When a (101)-cut slab of VPd3Cu2 (about 13 Å thick ({301} on the underlying tetragonal axes)) is calculated with DFT (PBEsol), the a is 2.729 Å, the unit cell dimension b is 11.00 Å, the average nearest-neighbor distance is 2.558 Å and the thickness between the outermost atoms is 12.23 Å. We ran r2SCAN meta-GGA on HfTi3C2N2 in Pmmm and found that its density of states within about 0.4 eV of the Fermi energy is 0.289 states/eV per atom. We ran HSEsol on Fe3As in Pm-3m and found that its net spin moment is 2.2 μ_B/atom. When In3NSb2 in I-4m2 is calculated with r²SCAN+SOC, the density of states within about 0.4 eV of the Fermi energy is 0.204 states/eV per atom. When an As(P)^× center (site 1 of 2) in ordered GaP0.25As0.75 in Cm (32-atom cell, from the pure elements) is calculated with DFT (PBEsol), the energy of formation is 0.2 eV. We ran DFT (PBEsol) on a (11-20)-cut slab of V2IrC (about 7 Å thick (on the ordered crystal's own axes), with Ru for the outermost Ir) and found that its WF is 4.1 eV. When Ti2NbAl3 in Cmmm is calculated with r2SCAN meta-GGA, the a is 3.978 Å, the unit cell dimension b is 11.94 Å and the lattice parameter c is 4.092 Å. We ran HSE06 hybrid DFT on the (010) face of Ba2SiO2S2 in P21/m (12.1 Å film) and found that its surface energy γ is 0.4 J m⁻². We ran vdW-DF-cx on the (100) face of Ba2SrAg in Pnma (8.5 Å film) and found that its density of states within about 0.2 eV of the Fermi energy is 0.902 states/eV per atom. We ran DFT (PBEsol) on Au substituting for Hg (4-fold site) in Rb5Hg19 in I4/m (1 in 19) and found that its density of states within about 0.4 eV of the Fermi energy is 0.342 states/eV per atom. We ran DFT (PBEsol) on LiVF4 in Cmmm and found that its a is 6.384 Å, its unit cell dimension b is 6.621 Å, its lattice parameter c is 3.062 Å, its ρ is 3.435 g cm⁻³, its average nearest-neighbor distance is 1.934 Å and its shortest nearest-neighbor distance is 1.881 Å. We ran PBEsol+DMFT on ScMnGe in P-62m and found that its long-time d-shell moment in the paramagnet (maximum over sites) is 2.426 Bohr magnetons and its highest instantaneous on-site magnetic moment of the d electrons is 2.926 Bohr magnetons. We ran rev-vdW-DF2 on a Se(C) center (site 3 of 3) in AgC4N3 in Cm (1 in 16) (remark: doubtful: it relaxed to a cell whose proportions differ from the given one's by over 8%) and found that its calculated largest energy gap near the Fermi level is 1.470 eV and its calculated energy of the lowest unoccupied state relative to the highest occupied state is 1.002 eV. We ran r2SCAN meta-GGA on Nb4B2SnS in P-6m2 and found that its a is 3.336 Å, its lattice parameter c is 12.73 Å, its ρ is 7.367 g cm⁻³, its average nearest-neighbor distance is 2.387 Å and its shortest nearest-neighbor distance is 2.246 Å. When a neutral Nb vacancy in K3Nb2BiO9 in P-3m1 (30-atom cell) is calculated with r2SCAN meta-GGA (remark: doubtful: two programs disagree under PBEsol), the largest single-site spin moment (m_max) is 0.892 Bohr magnetons. When a neutral As vacancy (site 2 of 5) in Al6As5Sb in P3m1 (48-atom cell, from the pure elements) is calculated with DFT (PBEsol), the energy of formation is 3.6 eV. We ran LDA+U on rhodochrosite (MnCO3) in R-3c and found that its largest single-site spin moment (m_max) is 4.506 Bohr magnetons. Experiment gives it an ordered moment of 5 μB (calcite, for Mn). When the (100) face of CsPbBr3 in Cmcm (8.9 Å film) is calculated with HSE06 hybrid DFT, the surface energy γ is 0.1 J m⁻². When Cs2CdGeSO3 in P1 is calculated with MACE-MPA-0 (machine-learned potential), the bulk modulus B is 34 GPa. We ran DFT (PBEsol) on the (100) face of TiIn3 in I4/mmm (6.2 Å film) and found that its surface energy γ is 1.1 J m⁻². We ran r2SCAN meta-GGA on a (001)-cut slab of VP4 (about 8 Å thick, with Sb for the outermost P) and found that its density of states within about 0.2 eV of the Fermi energy is 0.371 states/eV per atom. When the (010) surface of YNbO4 in P2/c (16.2 Å film) is calculated with HSE06 hybrid DFT, the calculated E_gap is 4.6 eV. Experimentally, bulk YNbO4 (monoclinic fergusonite, C2/c) has a band gap of 4.55 eV (powder, UV-vis diffuse reflectance). We ran rVV10 on TaSn3SSe7 in Pm and found that its volume per atom is 26 Å^3/atom. We ran vdW-DF-cx on the (100) face of SrRuGe3 in I4mm (13.3 Å film) and found that its density of states within about 0.2 eV of the Fermi energy is 0.580 states/eV per atom.